PBEsol+SOC predicts that nickelous oxide [R-3m] has a net moment of 0.00 μB per atom.

PBEsol gives Fe3Ir8 [C2/m] (shear strain of +2.25% between the [001] and [010] directions) a net moment of 0.64 μB per atom.

GAM predicts that CaFeOS [P21] (on the lattice of CaFeOSe) has a net moment of 0.00 μB per atom.

r2SCAN gives Li14Mn2O9 [P-3] (+3% equibiaxial strain in (0001)) a net moment of 0.40 μB per atom.

HSE12 predicts that MgMnCoPt [P42/mmc] has a net moment of 1.43 μB per atom.

r2SCAN gives BaPr2Sc2O7 [I4/mmm] a net moment of 0.33 μB per atom.

PBEsol+SOC predicts that plutonium monosilicide [F-43m] (remark: not the ground state) has a net moment of 2.25 μB per atom. When PuSi (Pnma) is measured, the saturation moment per atom is 0.165 μB (saturation magnetisation).

HSE06 predicts that MgCrF6 [R-3] has a net moment of 0.25 μB per atom.

OFR2 predicts that Fe4IrGa5 [P4/mmm] has a net moment of 0.25 μB per atom.

r2SCAN predicts that Ba2MnCrO6 [Fm-3m] (at 10 GPa) has a net moment of 0.50 μB per atom.

OFR2 predicts that Co5Ag3 [Pmm2] has a net moment of 1.13 μB per atom.

r2SCAN gives GdNiO2 [P4/mmm] (at 12 GPa) a net moment of 1.99 μB per atom.

r2SCAN+SOC predicts that TiMnFePt [Pmmm] (remark: doubtful) has a net moment of 1.21 μB per atom.

r2SCAN+rVV10 gives chromium selenide bromide [C2/m] (120° spin spiral) a net moment of 0.00 μB per atom.

rev-vdW-DF2 predicts that Cr2Te2ClI [Pmm2] has a net moment of 1.02 μB per atom.

r2SCAN gives rhombohedral Cr2Se3 [R-3] (-3% biaxial strain in the (0001) plane, other dimensions held) a net moment of 1.20 μB per atom.

WC gives WTaCo8Al2 [P3m1] a net moment of 0.16 μB per atom.

MS1 gives UPt4Au [F-43m] a net moment of 0.25 μB per atom.

PBEsol predicts that Sr4TiCoO8 [Cmmm] (pressurized to 12 GPa) has a net moment of 0.07 μB per atom.

HSEsol predicts that KMoBr6 [R-3m] (on the lattice of RbMoBr6) has a net moment of 0.12 μB per atom.

MGGAC gives Sr2VSe4 [I4/mmm] a net moment of 0.15 μB per atom.

PBEsol predicts that MnRu4Pb3 [I4/mmm] ((001)-plane biaxial strain: +1.6%, cell clamped out of plane) has a net moment of 0.00 μB per atom.

rVV10 predicts that SrVSb2 [R-3m] has a net moment of 0.37 μB per atom.

r2SCAN+rVV10 predicts that MnPt3O8 [R-3m] has a net moment of 0.25 μB per atom.

HSE06 predicts that Tl6Fe2O5 [Cm] (lattice fixed to that of K6Fe2O5) has a net moment of 0.00 μB per atom.

TM predicts that Ti3Cu2In3 [P-62m] (-0.8% equibiaxial strain in (0001)) has a net moment of 0.09 μB per atom.

MS0 gives NbMnAl [P63/mmc] (magnetic ordering: ferromagnetic) a net moment of 0.83 μB per atom.

r2SCAN predicts that manganic fluoride [Pm-3m] (AFM, alternating (111) planes) has a net moment of 0.00 μB per atom.

r2SCAN predicts that CrCo8 [I4/mmm] (+0.8% strain applied along the [100] axis) (remark: doubtful) has a net moment of 1.42 μB per atom.

MS-PBEl predicts that PbFe2F6 [P-31m] has a net moment of 0.89 μB per atom.

PBEsol gives MnCo2Si [Fm-3m] (lattice fixed to that of MnRh2Si) a net moment of 1.25 μB per atom. When unstrained MnCo2Si (Fm-3m) is measured, the saturation moment per atom is 1.27 μB (ground state).

r2SCAN gives Co9AgCu2 [P-1] (67% unlike-species pairs, P-1 ordering) a net moment of 1.41 μB per atom.